Simulation summary

Task: estimate the DFT-LDA result for NiPtF$_{6}$ (R-3, no. 148) (biaxially strained by +1.5% in the (0001) plane).
Answer: net magnetization 0.25 μ_B/atom
Measurements on unstrained NiPtF6 (LiSbF6 type, R-3) find a saturation moment per atom of 0.136 μB (4.2 K, magnetization vs 1/H).

Task: estimate the r2SCAN meta-GGA result for MnNiF4 (P-4m2).
Answer: net magnetization 0.00 μ_B/atom

Task: estimate the AM05 result for Sr$_{2}$Co$_{5}$Cd$_{5}$ (P-6m2, no. 187).
Answer: net magnetization 0.55 μ_B/atom

Q: What does MS2 give for La$_{2}$Mn$_{2}$O$_{3}$Se$_{2}$ (I4/mmm, no. 139)?
A: The net magnetization is 0.00 μ_B/atom.

Task: estimate the DFT (PBEsol) result for RuCo$_{3}$GeSi$_{3}$ (R3, no. 146) (biaxially strained by -0.75% in the (0001) plane).
Answer: net magnetization 0.11 μ_B/atom

Task: estimate the DFT-LDA result for FeCoPtNi (Pmmm, no. 47) (biaxially strained by +1.2% in the (010) plane).
Answer: net magnetization 1.36 μ_B/atom
Experimentally, unstrained FeCoPtNi (alloy, Fm-3m) has a saturation moment per atom of 1.452 μB (50 K, isothermal magnetization).

Q: What does AM05 give for Co$_{2}$Ir$_{2}$NiCu$_{3}$ (P1, no. 1) (biaxially strained by +1.6% in the (001) plane)?
A: The net magnetization is 0.55 μ_B/atom.

Q: What does PW91 give for MnZn$_{3}$ (Cmmm, no. 65) (same cell size and shape as MnCu$_{3}$)?
A: The net magnetization is 0.50 μ_B/atom.